* sulvanite Cu3NbS4: rev-vdW-DF2 volume 20.4 Å3/atom; vs measured: volume 20.80 Å³/atom (294 K, diffraction)
* NdAlGe [I41md]: optB86b-vdW volume 22.0 Å3/atom
* B2 NiAl [Pm-3m, no. 221]: BEEF-vdW volume 12.2 Å3/atom; vs measured: volume 11.96 Å³/atom (diffraction)
* HfAg [P4/nmm, no. 129]: PET-MAD (a learned potential that was trained on r2SCAN), at its own relaxed structure and not DFT's volume 19.3 Å3/atom
* Na2MoO4 [Fd-3m, no. 227]: PET-OMATPES (a learned potential that was trained on r2SCAN), at its own relaxed structure and not DFT's volume 13.2 Å3/atom; vs measured: volume 13.50 Å³/atom (298 K, diffraction)
* Cs2CrO4 [Pnma, no. 62]: r²SCAN volume 21.4 Å3/atom; vs measured: volume 20.71 Å³/atom (diffraction)
* LaPt [Cmcm]: r²SCAN volume 25.3 Å3/atom
* cubic SrF2 [Fm-3m, no. 225]: vdW-DF-cx volume 16.2 Å3/atom; vs measured: volume 15.54 Å³/atom (diffraction)
* chalcopyrite AgAlSe2: revTPSS volume 24.6 Å3/atom; vs measured: volume 23.83 Å³/atom (diffraction)
* cubic Na2WO4: AM05 volume 13.9 Å3/atom; vs measured: volume 13.59 Å³/atom (298 K, diffraction)
* rutile RuO2: optB86b-vdW volume 10.5 Å3/atom; vs measured: volume 10.45 Å³/atom (diffraction)
* KCl: AM05 volume 31.9 Å3/atom; vs measured: volume 30.94 Å³/atom (diffraction)
* MnP-type PtGe: PET-OMat (a learned potential that was trained on PBE), at its own relaxed structure and not DFT's volume 16.8 Å3/atom; vs measured: volume 16.08 Å³/atom (diffraction)
* EuMnO3 [Pnma]: r2SCANh volume 11.3 Å3/atom; vs measured: volume 11.67 Å³/atom (diffraction)
* Ta4AlC3 MAX phase: RPBE volume 13.0 Å3/atom; vs measured: volume 12.64 Å³/atom (293 K, diffraction)
* TmAu2 [I4/mmm]: BLYP volume 21.9 Å3/atom; vs measured: volume 19.69 Å³/atom (diffraction)
* TaPt3 [P21/m, no. 11]: MACE-MPA-0 (a learned potential that was trained on PBE), at its own relaxed structure and not DFT's volume 15.8 Å3/atom; vs measured: volume 15.35 Å³/atom (diffraction)
* cubic BaF2 [Fm-3m]: vdW-DF3-opt2 volume 19.6 Å3/atom; vs measured: volume 19.86 Å³/atom (diffraction)
* V2CAs [P63/mmc]: r²SCAN volume 11.8 Å3/atom
* rock-salt BaS [Fm-3m]: SCAN volume 33.0 Å3/atom; vs measured: volume 32.58 Å³/atom (diffraction)
* B2 YRh: HSE volume 20.0 Å3/atom; vs measured: volume 19.77 Å³/atom (diffraction)
* Fe2MnGa [Fm-3m]: revPBE volume 11.7 Å3/atom
* Ti2Ga [P63/mmc, no. 194]: SCAN volume 15.9 Å3/atom; vs measured: volume 16.15 Å³/atom (diffraction)
* In(OH)3 [R-3, no. 148]: LAK volume 9.3 Å3/atom